Computed values

With DFT (PBEsol), we obtain for ε-Fe$_3$N (+2% biaxial strain parallel to (11-20)) a magnetization M of 1.47 μ_B/atom. Measurements on unstrained Fe3N (P6322) find a net moment of 1.5 μB/atom.

With DFT (PBEsol), we obtain for CaCoNiAs$_2$ (I-4m2, No. 119) (+2% biaxial strain in (110), no Poisson relaxation) a magnetization M of 0.17 μ_B/atom.

With PET-OMat-S (machine-learned potential), we obtain for PbSnSTe (P4/mmm, No. 123) an E$_{form}$ of -0.35 eV/atom.

With DFT (r2SCAN), we obtain for TaNb3VN5 (R3m) (at 6 GPa) a density of states N(E) averaged over approximately E$_F$ ± 0.2 eV of 0.518 states/eV per atom.

Calculations on antiperovskite Sm$_3$InN ([001] axis strained uniaxially by -0.75%) with DFT (PBE) yield an atomic volume of 25.0 Å³/atom. In the lab, unstrained Sm3InN (Pm-3m) shows a volume of 23.64 Å³/atom (diffraction).

Calculations on a sheet of InS (+1.2% uniaxial strain along a shortest lattice vector) with DFT (PBEsol) yield a nearest-neighbor distance averaged over all atoms of 2.518 angstrom, a geometric thickness (center to center of the outermost atoms) of 5.141 angstrom, a min. S–1NN distance of 2.518 angstrom, a longest S–X distance (X = first-shell neighbor) of 2.524 angstrom and a lateral strain ε$_{lat}$ (in-plane) of -0.400 %.

With DFT (PBE), we obtain for Ni$_3$Pd (Fm-3m, No. 225) a lowest q = 0 optical phonon frequency ν$_{opt}$ (minus sign if imaginary) of 164.3 cm⁻¹.

With DFT (PBEsol), we obtain for NaBiS$_2$ (P-6m2, No. 187) an E$_{form}$ of -0.44 eV/atom.

With DFT (r2SCAN), we obtain for a free-standing 2D crystal of HfSTe (ε$_{biax}$ = +2.4% in plane) an E(ε) − E(0) of 11.63 meV atom⁻¹ and a mean in-plane 2D stress (positive = tensile) of 1.883 N/m.

With DFT (r2SCAN), we obtain for Ni$_3$Sn$_2$Sb$_2$ (C2/m, No. 12) an atomic volume of 18.1 Å³/atom.

With DFT (r2SCAN), we obtain for V$_2$WO$_8$ (Cm, No. 8) a maximum spin magnetic moment on a single atom of 0.000 μB.

With LAK, we obtain for TiSi (Cmmm, No. 65) a density of states N(E) averaged over approximately E$_F$ ± 0.2 eV of 0.534 states/eV per atom and a Fermi-surface average of v$_F$ of 4.894 10⁵ m/s.

With rSCAN, we obtain for Ti2ZrMoC4 (C2/m) a density of states N(E) averaged over approximately E$_F$ ± 0.2 eV of 0.329 states/eV per atom.

Calculations on Li$_2$CuSb (F-43m, No. 216) (-1% biaxial strain parallel to (001)) with revPBE yield an atomic volume of 16.4 Å³/atom.

With PBE+D3(BJ), we obtain for trigonal VMoSSe3 (No. 156) an a-axis length of 3.249 angstrom, a c of 12.32 angstrom, a density ρ of 6.131 g/cm3, a nearest-neighbor distance averaged over all atoms of 2.457 angstrom, a min. V–1NN distance of 2.343 angstrom and a longest V–X distance (X = first-shell neighbor) of 2.496 angstrom.

Calculations on KBa$_2$Nb$_3$O$_9$ (P-3m1, No. 164) with MS2 yield a density of states N(E) averaged over approximately E$_F$ ± 0.4 eV of 0.201 states/eV per atom.